First-principles data

[PBE+D3(BJ)] romarchite (stannous oxide): bulk modulus K = 41 GPa; vs measured: bulk modulus = 35 GPa (powder, energy-dispersive X-ray diffraction under pressure)
[GGA-PBEsol] BiSbTe₃, Cd_Sb in a sheet, 1 in every 4 substituted: lattice constant a = 4.264 Å, b-axis lattice constant = 7.383 Å, out-of-plane distance between the outermost atoms = 7.445 Å, avg. dopant–NN distance (6 neighbors) = 3.048 Å, areal strain based on area per atom = -0.808 %